Q: What does optB88-vdW give for HfZr₃Ti₂Ni₂ [No. 107] (remark: doubtful: it includes the strain energy of another functional's geometry)?
A: The mixing energy relative to Hf₂TiNi and Zr₂TiNi in the P4/mmm structure is -0.910 meV/atom.

Q: What does DFT-PBEsol give for a (110)-oriented Ta₂MoFe surface [No. 225] (4.4 Å film)?
A: The E_vac − E_F is 4.47 eV.

Q: What does DFT (r2SCAN) give for a neutral vacancy on the oxygen sublattice (V_O) (site 1 of 2) in K₄RhO₅ [No. 79] (30-atom cell)?
A: The net spin magnetic moment per cell is 9 μB and the highest spin magnetic moment among all atomic sites is 1.493 μB.

Q: What does hybrid DFT (HSE06) give for RuIr₃ [No. 123]?
A: The computed bandgap is 0.00 eV.

Task: estimate the rVV10 result for Pd4Se2Te5S [P1].
Answer: volume per atom 23.9 Å³/atom

Task: estimate the DFT (r2SCAN) result for Ti₂W₂Co₂NiPt [No. 65].
Answer: volume per atom 13.5 Å³/atom

Task: estimate the DFT-PBEsol result for Ga substituting for Si in UNi2Si2 [Fmmm] (1 in 12).
Answer: density of states N(E) averaged over approximately E_F ± 0.4 eV 1.568 states/eV per atom, spin polarization around the Fermi energy 0.62 %, net spin magnetic moment per cell 0.286 μB and highest spin magnetic moment among all atomic sites 1.585 μB

Task: estimate the DFT (r2SCAN) result for Ti₃TaC₂N₂ [No. 166].
Answer: length of lattice vector a 3.057 angstrom and cell parameter along the c axis 29.89 angstrom

Q: What does MS0 give for a (112̄0)-oriented HfAuZn₄ surface [No. 191] (8.6 Å film) (remark: doubtful: it includes the strain energy of another functional's geometry)?
A: The specific surface energy is 1.38 J m-2.

Q: What does DFT (r2SCAN) give for MgCu2SiS2Se2 [Fmm2]?
A: The length of lattice vector a is 7.812 angstrom, the lattice parameter b is 7.832 angstrom, the cell parameter along the c axis is 10.55 angstrom, the D_calc is 4.133 g/cm3, the mean nearest-neighbor separation is 2.263 angstrom and the minimum atomic pair distance r_min is 2.160 angstrom.

Q: What does vdW-DF-cx give for a (010)-oriented Sr₂ZnNBi surface [No. 11] (8.4 Å film) (remark: doubtful: it includes the strain energy of another functional's geometry)?
A: The specific surface energy is 0.96 J m-2.

Q: What does DFT-PBEsol give for the (001) surface of FePt2 [I4/mmm] (22.6 Å film)?
A: The E_vac − E_F is 5.26 eV.

Task: estimate the DFT (r2SCAN) result for substitutional nitrogen on the oxygen site (N_O) (site 1 of 2) in LiBC₂O₄F₂ [No. 63] (1 in 16).
Answer: net spin magnetic moment per cell 1 μB and highest spin magnetic moment among all atomic sites 0.445 μB

Measurements on undoped SiO2 (phase not stated) find a band gap of 9.0 eV (300 K).
Q: What does DFT (r2SCAN) give for substitutional lithium on the silicon site (Li_Si) (site 1 of 2) in SiO₂ [No. 19] (1 in 8)?
A: The computed largest E_g near the Fermi energy is 4.225 eV and the computed HOMO-LUMO gap is 0.526 eV.

Q: What does DFT (r2SCAN) give for substitutional silver on the gold site (Ag_Au) in CaLaAuZn [No. 216] (1 in 8)?
A: The substitution energy is 1.09 eV.

Q: What does hybrid DFT (HSE06) give for a neutral vacancy on the titanium sublattice (V_Ti) (11-fold site) in Ti₆CoS₂ [No. 157] (27-atom cell)?
A: The density of states N(E) averaged over approximately E_F ± 0.4 eV is 0.542 states/eV per atom.

Q: What does DFT (LDA) give for a (100)-oriented Cs₂HgSnTe₄ surface [No. 121] (4.5 Å film)?
A: The E_vac − E_CBM is 3.66 eV.

Task: estimate the PET-OMat-S (machine-learned potential) result for substitutional manganese on the nickel site (Mn_Ni) in Co₂NiCuAl₄ [No. 99] (1 in 4).
Answer: substitution energy 0.86 eV

Task: estimate the SG4 result for substitutional tantalum on the hafnium site (Ta_Hf) in HfNiCuIn [No. 164] (1 in 8) (remark: doubtful: it includes the strain energy of another functional's geometry).
Answer: substitution energy 1.11 eV

Task: estimate the HLE16 result for a (110)-oriented ordered Hg₀.₅Zn₀.₅Se surface [No. 122] (6.3 Å film).
Answer: IP 7.11 eV

Q: What does DFT (LDA) give for substitutional chromium on the copper site (Cr_Cu) in stannite Cu₂CdSnTe₄ (1 in 8) (remark: doubtful: the run may have ended in a false, metastable or unconverged electronic or spin state)?
A: The net spin magnetic moment per cell is 0.000 μB and the highest spin magnetic moment among all atomic sites is 0.000 μB.

Task: estimate the PET-OMat-S (machine-learned potential) result for Cd₂Zn₃HgS₅Te [No. 1].
Answer: bulk modulus K 55 GPa

When undoped LuVO4 (I41/amd) is measured, the band gap is 3.79 eV (normal-incidence reflectance maximum).
Task: estimate the r2SCAN-L result for Se substituting for O in scheelite-type LuVO4 [I41/a] (6.25% Se).
Answer: computed largest E_g near the Fermi energy 1.272 eV and computed HOMO-LUMO gap 1.272 eV

Task: estimate the r2SCAN+rVV10 result for a sheet of TaNi2Te3 [P21/m] (1 layer).
Answer: density of states N(E) averaged over approximately E_F ± 0.2 eV 0.390 states/eV per atom

Task: estimate the DFT-PBEsol result for the (100) surface of Hf2AlSi2 [Immm] (3.8 Å film) (remark: doubtful: the cells may differ in a second way, such as a distortion that only some of them made, so their differences needn't come from the stated change).
Answer: specific surface energy 1.90 J m-2

Q: What does DFT (LDA) give for a (110)-oriented LiTiFePt surface [No. 216] (8.3 Å film) (remark: doubtful: it includes the strain energy of another functional's geometry)?
A: The specific surface energy is 2.07 J m-2.

Task: estimate the hybrid DFT (HSE06) result for a neutral Al-on-Cu antisite in IrCu2Al3 [P4/mmm] (24-atom cell).
Answer: density of states N(E) averaged over approximately E_F ± 0.4 eV 0.255 states/eV per atom

Task: estimate the r2SCAN+rVV10 result for substitutional platinum on the rhodium site (Pt_Rh) in Mg₂RhBiO₆ [No. 146] (1 in 4) (remark: doubtful: it includes the strain energy of another functional's geometry).
Answer: substitution energy 1.07 eV

Task: estimate the DFT (r2SCAN) result for Zr2Ti2CrN5 [I4/mmm].
Answer: magnetic moment per atom 0.29 μB per atom

Task: estimate the DFT-PBEsol result for neutral interstitial boron (Bᵢ) in WPdNi₂Ge₂ [No. 99] (24-atom cell).
Answer: density of states N(E) averaged over approximately E_F ± 0.4 eV 0.636 states/eV per atom

Q: What does hybrid DFT (HSE06) give for substitutional antimony on the chromium site (Sb_Cr) in Nb₆MoCr [No. 139] (1 in 4)?
A: The density of states N(E) averaged over approximately E_F ± 0.4 eV is 0.825 states/eV per atom.

Task: estimate the MACE-MPA-0 (machine-learned potential) result for Y2CuGa [P4/mmm].
Answer: volume per atom 22.2 Å³/atom